{"compound": "BP", "space_group": "P63/mmc", "system": "+1% uniaxial strain along [1-100]", "method": "rev-vdW-DF2", "volume per atom [Å^3/atom]": 16.0, "observed": "unstrained BP (F-43m): volume 11.68 Å³/atom (diffraction)"}
{"compound": "Ti4HfCN4", "space_group": "R3m, rhombohedral", "system": "-2.25% biaxial strain in the (0001) plane", "method": "PET-OMAD-S (machine-learned potential)", "volume per atom [Å^3/atom]": 9.6}
{"compound": "palladium antimonide (PdSb2)", "space_group": "Pa-3, cubic", "method": "PBEsol", "volume per atom [Å^3/atom]": 22.5, "observed": "volume 22.51 Å³/atom (diffraction)"}
{"compound": "PbSnO2S", "space_group": "P4/mmm, tetragonal", "method": "PBE", "volume per atom [Å^3/atom]": 17.6}
{"compound": "magnesium cobalt oxide (MgCoO2)", "space_group": "P3m1, trigonal", "method": "PET-OMat-S (machine-learned potential)", "remark": "not the ground state", "volume per atom [Å^3/atom]": 12.3}
{"compound": "gallium antimonide (GaSb)", "space_group": "I-4m2, tetragonal", "method": "RPBE", "volume per atom [Å^3/atom]": 25.5}
{"compound": "3R-MoS2", "system": "+2.25% biaxial strain in the (0001) plane", "method": "GFN1-xTB (tight binding)", "remark": "doubtful: it relaxed to a cell whose proportions differ from the given one's by over 8%", "volume per atom [Å^3/atom]": 18.5, "observed": "unstrained MoS2 (R3m): volume 17.73 Å³/atom (diffraction)"}
{"compound": "zinc blende GaAs", "space_group": "F-43m, cubic", "method": "CHGNet 0.3.0+D3(BJ) (machine-learned potential)", "volume per atom [Å^3/atom]": 22.4, "observed": "volume 22.59 Å³/atom (diffraction)"}
{"compound": "hafnium titanium nitride (HfTi2N3)", "space_group": "C2/m, monoclinic", "system": "-1.5% biaxial strain in the (001) plane", "method": "PBEsol", "volume per atom [Å^3/atom]": 9.9}
{"compound": "GeYSbS4", "space_group": "I-4m2", "method": "PBEsol", "volume per atom [Å^3/atom]": 22.5}
{"compound": "sphalerite-type CdTe", "system": "-1.5% biaxial strain in the (001) plane", "method": "r2SCAN+D3(BJ)", "volume per atom [Å^3/atom]": 34.0, "observed": "unstrained CdTe (F-43m): volume 34.01 Å³/atom (diffraction)"}
{"compound": "Hf2SnSiO8", "space_group": "I-4m2, tetragonal", "system": "+1% biaxial strain in the (001) plane", "method": "PBEsol", "volume per atom [Å^3/atom]": 12.1}